Task: estimate the DFT-LDA result for wurtzite SiC.
Answer: theoretical smallest direct gap 3.881 eV
When SiC (3C, F-43m) is measured, the smallest direct gap is 6.0 eV (298 K).

Task: estimate the HSE06@PBE result for a 2D slab of indium telluride InTe (space group R3m) (1L).
Answer: theoretical smallest direct gap 2.276 eV
Experiment gives InTe (P63/mmc) a band gap of 2.1 eV (film, 1 layer, scanning tunnelling spectroscopy).

Q: What does HSE06 hybrid DFT give for a 2D slab of lithium copper bromide LiCuBr2 (space group P-4m2) (4-layer stack)?
A: The theoretical smallest direct gap is 3.667 eV.

Task: estimate the HSE06@PBE result for MgCd2ZnTe4 (space group Cm).
Answer: theoretical smallest direct gap 1.728 eV

Q: What does GGA-PBE give for the (11-20) surface plane of potassium zinc phosphide K4ZnP2 (space group R-3m) (thickness t = 8.5 Å)?
A: The theoretical smallest direct gap is 0.273 eV.

Task: estimate the HSE06@PBE result for a (0001) thin film of Si3N4 (~7 Å thick, outermost N replaced by P).
Answer: theoretical smallest direct gap 3.041 eV

Q: What does GGA-PBEsol give for Sc2Ge2Se5 (space group P-3m1)?
A: The theoretical smallest direct gap is 0.752 eV.

Q: What does GGA-PBE give for the (11-20) surface plane of α-AlLiO2 (thickness t = 7.1 Å)?
A: The theoretical smallest direct gap is 3.253 eV.

Task: estimate the HSE06 hybrid DFT result for the (11-20) surface plane of cesium rubidium tin fluoride CsRbSnF6 (space group P3m1) (thickness t = 9.3 Å).
Answer: theoretical smallest direct gap 7.343 eV

Q: What does HSE06@PBE give for the (100) surface plane of Ga6P3Sb2As (space group C2) (thickness t = 18.4 Å)?
A: The theoretical smallest direct gap is 1.311 eV.

Q: What does DFT-LDA give for GeBi2Te4 (space group R-3m)?
A: The theoretical smallest direct gap is 0.492 eV.
As measured, GeBi2Te4 (R-3m) has a band gap of 0.2 eV (0 K).

Task: estimate the GGA-PBEsol result for the (11-20) surface of Li2TaNbO6 (space group R-3) (7.8 Å film).
Answer: theoretical smallest direct gap 2.616 eV

Q: What does GGA-PBEsol give for the (11-20) surface plane of ordered In0.2Ga0.8P (space group R3m) (thickness t = 5.9 Å)?
A: The theoretical smallest direct gap is 0.598 eV.

Task: estimate the GGA-PBE result for the (010) surface of InAlGa2P4 (space group Cm) (9.9 Å film).
Answer: theoretical smallest direct gap 1.721 eV

Q: What does r2SCAN meta-GGA give for the (0001) surface of hexagonal diamond Sn (space group P63/mmc) (11.4 Å film, hydrogen-capped) (remark: doubtful: the gap is so narrow that the bands may be crossed or inverted)?
A: The theoretical smallest direct gap is 0.132 eV.
Experimentally, bulk Sn (α, Fd-3m) has a band gap of 0.0 eV (0 K).

Q: What does r2SCAN meta-GGA give for the (11-20) surface plane of lead tin telluride Pb4SnTe5 (space group R-3m) (thickness t = 4.5 Å)?
A: The theoretical smallest direct gap is 1.316 eV.
Experiment gives Pb0.8Sn0.2Te (alloy, Fm-3m) a band gap of 0.21 eV (300 K, p-type, near-surface region, from extrapolation of capacitance curve, electrolyte capacitance-voltage).

Q: What does r2SCAN meta-GGA give for the (11-20) surface plane of ordered Ga0.75Al0.25P0.5As0.5 (space group R3m) (thickness t = 7.9 Å)?
A: The theoretical smallest direct gap is 1.823 eV.

Q: What does HSEsol give for the (110) surface plane of zinc-blende Si0.5Ge0.5 (d_slab = 6.0 Å, hydrogen termination)?
A: The theoretical smallest direct gap is 2.156 eV.

Q: What does GGA-PBEsol give for the (010) surface of Sn2GeSiO8 (space group Cmm2) (9.6 Å film)?
A: The theoretical smallest direct gap is 0.793 eV.

Task: estimate the HSE06 hybrid DFT result for the (0001) surface plane of A-La2O3 (thickness t = 6.2 Å).
Answer: theoretical smallest direct gap 5.178 eV
When La2O3 (C-form, Ia-3) is measured, the optical gap is 5.6 eV (film, onset of strong absorption, UV absorption edge).

Q: What does r²SCAN+D3(BJ) give for CaSrO4 (space group I422)?
A: The theoretical smallest direct gap is 3.715 eV.

Q: What does HSEsol give for the (11-20) surface plane of ordered PbSe0.2Te0.8 (space group R-3m) (thickness t = 9.0 Å)?
A: The theoretical smallest direct gap is 1.436 eV.

Q: What does PBE0@PBE give for the (100) surface plane of zirconium oxide ZrO2 (space group P42/nmc) (thickness t = 5.4 Å)?
A: The theoretical smallest direct gap is 5.261 eV.
In experiments on ZrO2 (tetragonal, P42/nmc), the smallest direct gap is 5.87 eV (film, nanostructure, 5 nm layers in Al2O3 nanolaminate, Al2O3 absorption subtracted, optical transmission and reflection).

Q: What does DFT-LDA give for the (11-20) surface plane of CuPt-type In0.5Ga0.5As (thickness t = 4.2 Å)?
A: The theoretical smallest direct gap is 1.791 eV.
When bulk In0.5Ga0.5As (alloy, F-43m) is measured, the band gap is 0.75 eV.

Task: estimate the HSE06@PBE result for the (110) surface plane of Nowotny–Juza ZnLiN (thickness t = 10.3 Å).
Answer: theoretical smallest direct gap 1.687 eV
Measurements on bulk ZnLiN (F-43m) find a band gap of 1.91 eV (at an unstated temperature).

Q: What does GGA-PBEsol give for the (010) surface plane of ZnCd2SeTe2 (space group Imm2) (thickness t = 8.8 Å)?
A: The theoretical smallest direct gap is 1.161 eV.

Q: What does WC give for the indium tungsten oxide In2WO6 (space group P42/mnm)?
A: The theoretical smallest direct gap is 1.212 eV.

Task: estimate the HSE06@PBE result for wurtzite InP (space group P63mc).
Answer: theoretical smallest direct gap 1.133 eV
In experiments on InP (P63mc), the band gap is 1.42 eV (nanostructure, 300 K, photoluminescence).

Task: estimate the HSEsol result for chalcopyrite CuGaS2 (space group I-42d).
Answer: theoretical smallest direct gap 1.888 eV
Experiment gives it a band gap of 2.4 eV (chalcopyrite, direct).

Task: estimate the HSE06@PBE result for r-BN.
Answer: theoretical smallest direct gap 6.124 eV
As measured, BN (hexagonal layered, P63/mmc) has a smallest direct gap of 6.36 eV (film, 300 K, photocurrent excitation spectroscopy).

Task: estimate the DFT-LDA result for the (11-20) surface plane of ordered Hg0.25Mg0.75S0.5Se0.5 (space group P3m1) (thickness t = 10.4 Å).
Answer: theoretical smallest direct gap 1.683 eV

Q: What does HSE06@PBE give for the (010) surface of Na2ZnGeO4 (space group C2/m) (7.6 Å film)?
A: The theoretical smallest direct gap is 3.046 eV.